How well do first-principles methods describe Rb2Pd3US6 (Fmmm)?

### Volume
| source | value | notes |
|---|---|---|
| measured | 24.53 Å³/atom | 100 K, diffraction |
| r2SCAN | 25.42 Å³/atom | calculated |